Calculated properties

Crystal; Space group; Case; Theory; V/N [Å3/atom]; lab value
oxide argyrodite Li₆PO₅Br; -; +1.5% biaxial strain parallel to (001); HSE06; 11.1; -
cubic Zr₂Co₆B; Fm3̄m, no. 225; -; N12; 11.7; -
hexagonal AlAuB₄; P6/mmm, no. 191; P = 3 GPa; PBEsol; 9.2; -
rhombohedral tantalum(IV) telluride (TaTe₂); R3m, no. 160; P = 6 GPa; LDA; 22.7; TaTe2 (C2/m) at ambient pressure: volume 26.32 Å³/atom (diffraction)
hexagonal Ba₂PdNiSb₂; P6̄m2, no. 187; +1.2% biaxial strain parallel to (0001); r2SCAN; 29.7; -
monoclinic Co₂FeNi₆; C2/m, no. 12; -; PBEsol; 10.5; -
orthorhombic W₂NiPt; Pmm2, no. 25; P = 2 GPa; r2SCAN+SOC; 14.2; -
orthorhombic Ti₂NbHfSi₄; Pmmm, no. 47; -; PBEsol; 15.2; -
MgCdCo2Te4; I-4m2; -; r2SCAN; 23.4; -
rhombohedral Mn₂SbBi; R3̄m, no. 166; -; HSE06; 24.1; -
SnGe13Si2; P3m1; -; PBEsol; 23.2; -
trigonal Fe₂Co₇; P3̄1m, no. 162; -; PBEsol; 10.6; -
trigonal TaPt₄Se₈Te₂; P3m1, no. 156; -; rVV10; 23.3; -
wolframite-type scandium orthotantalate; -; -; MACE-MPA-0+D3(BJ) (machine-learned potential); 11.8; -
monoclinic C₇H₃F₂P; P2₁/m, no. 11; -; PET-MAD-S 1.6+D3(BJ) (machine-learned potential); 13.1; -
alpha-hexalithium uranate; -; -; B1WC; 11.3; Li6UO6 (R-3m): volume 11.35 Å³/atom (diffraction)
tetragonal Ir₈Fe; I4/mmm, no. 139; -; PET-OMat-S (machine-learned potential); 14.1; -
SrCu2GeSb2; P-3m1; -; PET-MAD-S 1.6 (machine-learned potential); 22.5; -
CoReS4; Cmmm; -; LDA; 16.0; -
Ti2WPt3; P3m1; at 9 GPa; MACE-MPA-0 (machine-learned potential); 15.2; -
tetragonal K₂CaH₄; I4/mmm, no. 139; -; LAK; 19.5; -
orthorhombic Ti₂NbB₄; Immm, no. 71; -; PBEsol; 9.8; -
hexagonal SnMg₂F₆; P6̄2m, no. 189; -1% uniaxial deformation along [0001]; PBEsol; 13.5; -
NiAgGe2; P21/m; -; HSE06; 15.9; -